DFT results

r²SCAN+rVV10 gives AcAlCl6 (P2_1/m) a net magnetic moment μ of 0.00 Bohr magnetons per atom.
DFT-PBE predicts that chromium sulfur bromide (CrSBr) (I4_1md) has a net magnetic moment μ of 1.00 Bohr magnetons per atom. In the lab, CrSBr (orthorhombic layered van der Waals, Pmmn) shows a saturation moment per atom of 0.9167 μB (single crystal, in a saturating field, magnetization).
r²SCAN+rVV10 predicts that lithium scandium oxide (LiScO2) (I4_1/amd) has a net magnetic moment μ of 0.00 Bohr magnetons per atom.
r²SCAN+rVV10 gives InAg3Cs2Se4 (P4_2/nnm) a net magnetic moment μ of 0.00 Bohr magnetons per atom.
DFT-r2SCAN predicts that Na2GeTeO6 (R-3) has a net magnetic moment μ of 0.00 Bohr magnetons per atom.
DFT-r2SCAN predicts that CoSr2BaO5 (I4/mcm) has a net magnetic moment μ of 0.00 Bohr magnetons per atom.
r²SCAN+rVV10 predicts that SnCsAs (C2/m) has a net magnetic moment μ of 0.00 Bohr magnetons per atom.
DFT-PBE predicts that VTiF6 (Fm-3m) has a net magnetic moment μ of 0.00 Bohr magnetons per atom.
r²SCANh gives MoNaRbO4 (Pna2_1) a net magnetic moment μ of 0.00 Bohr magnetons per atom.
DFT-r2SCAN gives Be9BO9N (Cm) a net magnetic moment μ of 0.00 Bohr magnetons per atom.
DFT-r2SCAN predicts that SrTlCs2Br5 (Pmc2_1) has a net magnetic moment μ of 0.00 Bohr magnetons per atom.
DFT-r2SCAN predicts that Pd2PtCu (P4/nmm) (remark: the magnetic order is undecided) has a net magnetic moment μ of 0.13 Bohr magnetons per atom.